DFT results

Task: estimate the BEEF-vdW result for AgAl2SrZn (space group Imm2).
Answer: volume 22 Å³ per atom

Experimentally, unstrained CuF6Sn (P-1) has a volume of 13.44 Å³/atom (diffraction).
Task: estimate the DFT (r2SCAN) result for CuF6Sn (space group P-1) (ε_[010] = -1.5%, uniaxial).
Answer: volume 13 Å³ per atom

Task: estimate the MACE-MPA-0 (machine-learned potential) result for In2NZr2 (space group R-3m).
Answer: bulk modulus 109 GPa

Q: What does PET-OMat-S (machine-learned potential) give for MgSiTe4Tl2 (space group I-42m) (ε_[100] = -1.5%, uniaxial)?
A: The volume is 33 Å³ per atom.

Task: estimate the DFT (r2SCAN) result for HfAuCuZn (space group F-43m).
Answer: lowest optical phonon at the zone centre (negative if imaginary) 106.3 cm⁻¹

Q: What does DFT (r2SCAN) give for Cs2F6KLa (space group Fm-3m)?
A: The volume is 23 Å³ per atom.

Q: What does DFT (r2SCAN) give for Fe3Se (space group Cmcm)?
A: The density of states within about 0.2 eV of the Fermi level is 0.529 states/eV per atom, the spin polarisation near the Fermi level is -35.07 % and the largest spin moment on one atom is 3.006 μB.

Q: What does AM05 give for CuV (space group Cmmm) (at the lattice parameters of VIr)?
A: The density of states within about 0.2 eV of the Fermi level is 1.362 states/eV per atom and the mean Fermi velocity is 1.858 10⁵ m/s.

Task: estimate the HISS result for Ba2FeO3 (space group Immm) (remark: doubtful: it relaxed to a cell whose proportions differ from the given one's by over 8%).
Answer: shear modulus (Hill average) 42.04 GPa, Young's modulus (Hill average) 109.9 GPa, largest spin moment on one atom 3.560 μB, Poisson's ratio (Hill average) 0.307, longitudinal speed of sound in a polycrystal 4.997 km/s and transverse speed of sound in a polycrystal 2.639 km/s

Q: What does DFT (PBEsol) give for Cd3Hg3S2Se2Te2 (space group Cm)?
A: The bulk modulus is 49 GPa.

Task: estimate the r²SCAN+rVV10 result for r-boron nitride (space group R3m) ((0001)-plane biaxial strain: +0.75%).
Answer: strain normal to the (0001) plane 0.048 %

Task: estimate the GFN1-xTB (tight binding) result for PbGe7 (space group I-42m).
Answer: bulk modulus 65 GPa